compound, space group, system, method, remark, ω_max(Γ) [cm-1], expt.
tellurium-I, -, "uniaxial strain ∥ [1-100]: +2.4%, transverse dimensions constant", PBE, without LO-TO splitting, 132, "unstrained Te (trigonal, P3121): highest zone-centre phonon = 140 cm⁻¹ (300 K, Raman scattering)"
ScAlN2, P3m1, -, PBE, without LO-TO splitting, 654, -
rhombohedral germanium telluride, -, "biaxially strained by +2.25% in the (0001) plane, cell otherwise fixed", LDA, without LO-TO splitting, 115, unstrained GeTe (R3m): highest zone-centre phonon = 123 cm⁻¹ (Raman)
ordered Ga0.5Al0.5P, No. 115, -1.5% axial strain in the [100] direction, PBEsol, without LO-TO splitting, 438, -